formula, symmetry, system, expt., functional, remark, net magnetization [μB/atom]
Pb3HfZrRuO9, "P3m1, No. 156", -, -, DFT-PBEsol, -, 0.13
FeIr3PtNi3, "P-4m2, No. 115", -, -, DFT-r2SCAN, -, 0.59
Gd2O3, "P-3m1, No. 164", fixed La2O3 cell, -, B3LYP, -, 2.80
FeCl2, "R-3m, No. 166", (0001) plane strained biaxially by -0.75%, "unstrained FeCl2 (R-3m): saturation moment per atom = 1.467 μB (single crystal, in a saturating field, 4.2 K, saturation magnetisation above the metamagnetic transition)", LDA (VWN), -, 1.33
Cs2MnSnTe4, "Fddd, No. 70", "uniaxially strained by +3.6% along [010], zero transverse strain", -, DFT-PBE, -, 0.62
NiO8ICl, R3, -, -, DFT (LDA), -, 0.18
Ni2In-type Mn2Sn, -, uniaxial strain ∥ [1-100]: -1%, unstrained Mn2Sn (P63/mmc): saturation moment per atom = 0.9 μB, DFT-PBE, -, 2.00
Eu2NiGa3, "P6_3/mmc, No. 194", -, -, PBE+U, -, 2.37
Fe3NiB2, "Cmcm, No. 63", (001) plane strained biaxially by +2%, -, WC, -, 0.99
Pb2CoN2, "I4/mmm, No. 139", -, -, TPSS, not the ground state, 0.48
Mn3Co3Ni4, "P4mm, No. 99", -, -, DFT-PBE, -, 1.15
TiNbO4, "I-4m2, No. 119", uniaxial strain ∥ [110]: +1.6%, -, DFT-HSE06, -, 0.16
Mg2Co3Cu3C2, "P-4m2, No. 115", fixed Mg2Co3Pt3C2 cell, -, DFT-PBEsol, -, 0.09
NiCu, Pmmn, -0.75% biaxial strain in the (001) plane, -, DFT-PBEsol, -, 0.14
Nb4Co7Ge6, "Im-3m, No. 229", fixed Zr4Co7Ge6 cell, -, DFT-PBE, -, 0.28
Fe3Cu5, "Pmm2, No. 25", -, -, DFT-PBE, -, 0.99
Cr2SbTe, P-6m2, -1.2% biaxial strain in the (0001) plane, -, AM05, -, 1.45
B2 CoFe, Pm-3m, -, "saturation moment per atom = 2.35 μB (CuZn type, 0 K, ordered state)", DFT-r2SCAN, -, 2.42
Al2Ni, "Fm-3m, No. 225", fixed Al2Cu cell, -, optB86b-vdW, -, 0.00
Sc2RuFeO6, "Pmm2, No. 25", -, -, DFT-r2SCAN, doubtful, 0.33
LaCo7O12, Im-3, -, -, PBE+U, -, 0.10
YTiO3, P63/mmc, -, YTiO3 (Pnma): saturation moment per atom = 0.166 μB (single crystal), PBEsol+U, -, 0.04
Y3CrB7, Cmcm, -, -, DFT-PBE, -, 0.07
Li2CuFeF7, "Imma, No. 74", -, -, PBE+U, -, 0.36